Computed values

* Na3AlF6 (I4/mmm), at 20 GPa: HSE06 calculated direct band gap 8.093 eV
* In2Ga3AlAs6 (C222), ε_biax = +3% in the (001) plane, all other strains zero: HSE06 calculated E_g 0.6 eV
* Mn2V3Pt2Ni3 (P4/mmm): PBEsol (remark: without LO-TO splitting) highest Γ-point phonon frequency 281 cm^-1
* W3VMn8 (P3m1), +2.4% (0001) biaxial strain: r²SCAN mean atomic volume 12 Å³/atom
* Ca2Al2S5 (P-3m1): r2SCAN+D3(BJ) average electron effective mass 0.32 m_e
* As4Te3S3 (Cm), +2.4% (001) biaxial strain: MACE-MPA-0+D3(BJ) (machine-learned potential) strain-induced change in total energy 4.338 meV/atom, mean in-plane normal stress in the tension-positive convention 1.094 GPa
* Sr2B2O5 (Immm): mBEEF mean atomic volume 16 Å³/atom [experiment: Sr2B2O5 (P21/c): volume 13.58 Å³/atom (diffraction)]
* Cd5ZnSSe5 (P3m1): GLLB-SC harmonic mean of the directional hole effective masses 0.303 m_e
* LiHg2AlSe4 (I-4): TPSSh calculated E_g 1.7 eV
* Al8PAs5Sb2 (R3m): r²SCAN harmonic mean of the directional hole effective masses 0.296 m_e
* Cs2GeCl3Br (I4mm), using the Cs2SnCl3Br cell parameters: evGW0@r2SCAN calculated E_g 3.6 eV
* Nb, uniaxially strained by -3% along [001], zero transverse strain: LAK calculated E_g 0.0 eV [experiment: unstrained Nb (Im-3m): band gap 0 eV (a metal, no gap)]
* CrCo (R-3m): mBEEF DOS near E_F (about ±0.2 eV) 1.167 states/eV per atom, average band velocity magnitude at E_F 3.658 10⁵ m/s, total-energy difference E − E_P4/mmm 158.0 meV/atom
* MgSn2PbTe4 (P2/m), using the MgSn2CdTe4 cell parameters: PET-MAD-S 1.6 (machine-learned potential) bulk elastic modulus 51 GPa
* ScTaN2O (P4mm): BEEF-vdW (remark: doubtful) harmonic mean of the directional hole effective masses 0.651 m_e
* Co2TaSi2 (I4/mmm): HSE06 calculated E_g 0.0 eV
* CdPt5Pd2 (I4/mmm), +5.4% shear strain between [001] and [100]: r²SCAN DOS near E_F (about ±0.2 eV) 1.068 states/eV per atom, τ 4.210 GPa
* Ca2YSbO6 (Fm-3m): evGW0@r2SCAN calculated E_g 5.3 eV
* Hf4NbCrN6 (Amm2): r²SCAN DOS near E_F (about ±0.4 eV) 0.291 states/eV per atom, shear modulus (VRH average) 140.7 GPa, Hill Young's modulus E_H 356.6 GPa, isotropic Poisson ratio (VRH) 0.267, polycrystalline longitudinal sound velocity 6.184 km/s, isotropic aggregate V_S 3.485 km/s
* C10H10O4Te2 (P-1), pressure: 0.5 GPa: DD-r2SCANH calculated E_g 4.4 eV
* SnZrSe2Te2 (Cm): rev-vdW-DF2 DOS near E_F (about ±0.2 eV) 0.307 states/eV per atom
* Ni2AuIn4 (R-3m): PBEsol (remark: without LO-TO splitting) highest Γ-point phonon frequency 192 cm^-1
* chalcopyrite CuGaTe2 (I-42d), +1.5% uniaxial strain along [100]: LDA harmonic mean of the directional hole effective masses 0.094 m_e, strain-induced change in total energy 0.934 meV/atom, uniaxial stress (+ tensile, − compressive) 0.782 GPa [experiment: CuGaTe2 (I-42d): hole mass 0.65 m_e (powder, doped, 300 K, density-of-states mass from measured Seebeck and Hall data)]
* Cs2IrF6 (P-3m1): BLYP mean atomic volume 20 Å³/atom [experiment: volume 18.78 Å³/atom (296 K, diffraction)]